## CuInTe2 (copper indium telluride) [I-42d], spin-restricted
r²SCAN+rVV10 results
volume: 29.8 Å³ per atom
measured: CuInTe2 (I-42d): volume 29.33 Å³/atom (diffraction)

## CePdAs (cerium palladium arsenide) [P63/mmc], (10-12) surface
r2SCAN results
adsorption energy of C by r2SCAN: 3.041 eV
adsorption energy of CH3 by r2SCAN: 0.08 eV
adsorption energy of C less that of CH3 by r2SCAN: 2.96 eV

## Lu2WO6 (lutetium tungsten oxide) [P2/c], (001) surface
r2SCAN results
surface energy: 1.24 J/m²

## LaMg2Si2 (lanthanum magnesium silicide) [P4/mmm]
r2SCAN results
density: 3.74 g/cm³
energy above competing phases: -28 meV/atom
cohesive energy: 3.87 eV/atom
states at Fermi level: 0.30 per eV per atom

## NiTiO3 [R3c]
r²SCAN+U results
calculated least direct gap: 3.11 eV

## AgCu2PSe4 [P-42m]
HSE06 results
calculated band gap: 1.64 eV

## L10 MnIr [P4/mmm]
r2SCAN results
magnetic moment: 0.00 μB per atom

## Sr2Pt3Al5 [Ibam]
r2SCAN results
formation energy: -0.90 eV per atom

## Pb3GeTe4 [P4/mmm]
r²SCAN+rVV10 results
magnetic moment: 0.00 μB per atom

## Sc2Au2Sn intermetallic [P4/mbm]
r²SCAN+rVV10 results
bulk modulus: 110 GPa

## Pb3Bi2Se6 [R-3m]
HSE06+D3 results
volume: 27.6 Å³ per atom

## Sr [Fm-3m]
r²SCAN+rVV10 results
density: 2.59 g/cm³
cohesive energy: 1.94 eV/atom
states at Fermi level: 0.689 per eV per atom
measured: density 2.54 g/cm³ (given as specific gravity), cohesive energy 1.72 eV per atom (0 K)